Experiment gives TaC (phase not stated) a mean surface energy of 1.29 J/m² (1373 K). RPBE gives a (11-20)-oriented WC-type tantalum carbide surface (9.1 Å slab) (remark: doubtful: it includes the strain energy of another functional's geometry) a γ$_{surf}$ of 2.56 J/m². DFT-PBEsol predicts that Co$_4$IrPtNi$_2$Si$_8$ (Cm, no. 8) has a volume per atom of 12.3 Å^3/atom. DFT-PBE predicts that a neutral Li vacancy in Li2HfF6 (P-31m) (27-atom cell) has a M$_{tot}$ per cell of 1 Bohr magnetons and a largest local spin magnetic moment μ$_{spin}$ of 0.080 Bohr magnetons. Experiment gives K2PdBr4 (P4/mmm) a volume of 33.79 Å³/atom (diffraction). PET-OMat-S (machine-learned potential) gives K$_2$PdBr$_4$ (potassium tetrabromopalladate(II)) (P4/mmm, no. 123) a volume per atom of 36.1 Å^3/atom.